{"compound": "ordered Cd0.5Mg0.5Ga2O4", "space_group": "F-43m", "method": "r2SCAN+D3(BJ)", "remark": "doubtful: it includes the strain energy of another functional's geometry", "energy of formation [eV/atom]": -2.14}
{"compound": "Ti2N2O", "space_group": "Cmc2_1", "method": "WC", "remark": "doubtful: it includes the strain energy of another functional's geometry", "energy of formation [eV/atom]": -2.05}
{"compound": "Cs2Pb2BrCl5", "space_group": "I4/mmm", "method": "r2SCAN+D3(BJ)", "remark": "doubtful: it includes the strain energy of another functional's geometry", "energy of formation [eV/atom]": -1.78}
{"compound": "TiHf2GeO8", "space_group": "P1", "method": "DFT-LDA", "remark": "doubtful: it includes the strain energy of another functional's geometry", "energy of formation [eV/atom]": -3.32}
{"compound": "ReMoSe4", "space_group": "C2/m", "method": "PBE+D3(BJ)", "energy of formation [eV/atom]": -0.41}
{"compound": "InSbSe3", "space_group": "R3m", "method": "r2SCAN+D4", "energy of formation [eV/atom]": -0.48}
{"compound": "Ir2PdNiSi2Ge2", "space_group": "Pm", "method": "MACE-MPA-0 (machine-learned potential)", "energy of formation [eV/atom]": -0.43}
{"compound": "hexagonal NiMg2", "space_group": "P6_222", "method": "MACE-MPA-0 (machine-learned potential)", "energy of formation [eV/atom]": -0.17, "measured": "formation enthalpy -39.7 kJ/mol (by calorimetry)"}
{"compound": "ordered AlSb0.75P0.25", "space_group": "P-43m", "method": "PET-OMat-S (machine-learned potential)", "energy of formation [eV/atom]": -0.22}
{"compound": "Ca2N (dicalcium nitride)", "space_group": "R-3m", "method": "r²SCAN", "remark": "doubtful: it includes the strain energy of another functional's geometry", "energy of formation [eV/atom]": -0.90}
{"compound": "PtS2", "space_group": "P-3m1", "method": "SevenNet-0+D3(BJ) (machine-learned potential)", "energy of formation [eV/atom]": -0.46, "measured": "formation enthalpy -108.8 kJ/mol"}
{"compound": "BiInSbAsSeTe5", "space_group": "Pm", "method": "SevenNet-l3i5 (machine-learned potential)", "remark": "doubtful: it includes the strain energy of another functional's geometry", "energy of formation [eV/atom]": -0.17}
{"compound": "ordered Sn0.5Ge0.5Se0.5Te0.5", "space_group": "P2_1/m", "method": "DFT-LDA", "remark": "doubtful: it includes the strain energy of another functional's geometry", "energy of formation [eV/atom]": -0.17}
{"compound": "Al3Co6TaNi2", "space_group": "Pmm2", "method": "MACE-MPA-0 (machine-learned potential)", "energy of formation [eV/atom]": -0.26}
{"compound": "Bi2SbGaTe6", "space_group": "Cm", "method": "PET-OMat-S (machine-learned potential)", "remark": "doubtful: it includes the strain energy of another functional's geometry", "energy of formation [eV/atom]": -0.17}
{"compound": "Al8Cu4Ni2RuIr", "space_group": "Immm", "method": "rSCAN", "remark": "doubtful: it includes the strain energy of another functional's geometry", "energy of formation [eV/atom]": -0.51}
{"compound": "LaH3 (lanthanum trihydride)", "space_group": "Fm-3m", "method": "DFT-LDA", "remark": "doubtful: it includes the strain energy of another functional's geometry", "energy of formation [eV/atom]": -0.75}
{"compound": "ordered In0.75Ga0.25Se", "space_group": "Pm", "method": "DFT-LDA", "remark": "doubtful: it includes the strain energy of another functional's geometry", "energy of formation [eV/atom]": -0.47}
{"compound": "In6Ga6AsP2Sb9", "space_group": "P1", "method": "GGA-PBEsol", "energy of formation [eV/atom]": -0.11}
{"compound": "HfSTe", "space_group": "P3m1", "system": "sheet, 1L", "method": "PET-OMat-S (machine-learned potential)", "remark": "doubtful: it includes the strain energy of another functional's geometry", "energy of formation [eV/atom]": -1.19}
{"compound": "Pb2Ru", "space_group": "P4_2/mnm", "method": "PET-OMAD-S (machine-learned potential)", "energy of formation [eV/atom]": 0.31}
{"compound": "ordered FeGe0.5Si0.5", "space_group": "P2_1", "method": "SevenNet-0 (machine-learned potential)", "energy of formation [eV/atom]": -0.35}
{"compound": "BiSb3Se3Te3", "space_group": "Cm", "system": "sheet, 1L", "method": "LAK", "remark": "doubtful: it includes the strain energy of another functional's geometry", "energy of formation [eV/atom]": -0.12}
{"compound": "Li2TaNbO6", "space_group": "R-3", "method": "r²SCAN", "energy of formation [eV/atom]": -2.85}